TiMo2RuN4 (P-3m1) by r2SCAN-L → calculated band gap 0.00 eV
fergusonite LuNbO4, ε_[100] = +2.4%, uniaxial by r2SCAN+D3(BJ)-ATM → calculated band gap 4.22 eV
33R-SiC, under biaxial strain of -0.5% in the (11-20) plane by HSE06 → calculated band gap 2.83 eV [measured: unstrained SiC (33R, R3m): band gap 3.0 eV]
In3AlSbP3 (Pmm2) by HSE06 → calculated band gap 1.20 eV
IrPdIn (C2/m) by LDA → calculated band gap 0.00 eV
CdI2-type GeI2 (P-3m1) by HSE06 → calculated band gap 2.60 eV [measured: band gap 2.59 eV (optical measurement)]
SrFeCoSi2 (I-4m2), ε_biax = +2.25% in the (001) plane, all other strains zero by HISS → calculated band gap 0.00 eV
Hf2AlGe2 (C2/m) by HSE06 → calculated band gap 0.00 eV
InNbO4 (Pnc2), under biaxial strain of -1.2% in the (001) plane by rev-vdW-DF2 → calculated band gap 3.40 eV
Y2C electride (R-3m), under +4.5% shear between [11-20] and [1-100] by HISS → calculated band gap 0.00 eV [measured: unstrained Y2C (R-3m): band gap 0 eV (metallic, no gap)]
β-SeO2, under biaxial strain of +0.8% in the (001) plane by GW (G0W0@r2SCAN) → calculated band gap 5.64 eV
MgNbSb (P4/nmm) by HSE06 → calculated band gap 0.00 eV
V2Ru3Zn (P4/mmm), ε_[001] = -2.4%, uniaxial by PBEsol → calculated band gap 0.00 eV
Cd2Zn3S5 (R3m) by r2SCAN → calculated band gap 1.85 eV
SnPtS2Se2 (C2/m), ε_[001] = -1.6%, uniaxial by r2SCAN+D3(BJ) → calculated band gap 0.57 eV
BeHg3Se2Te2 (Pmm2) by HSE12s → calculated band gap 0.33 eV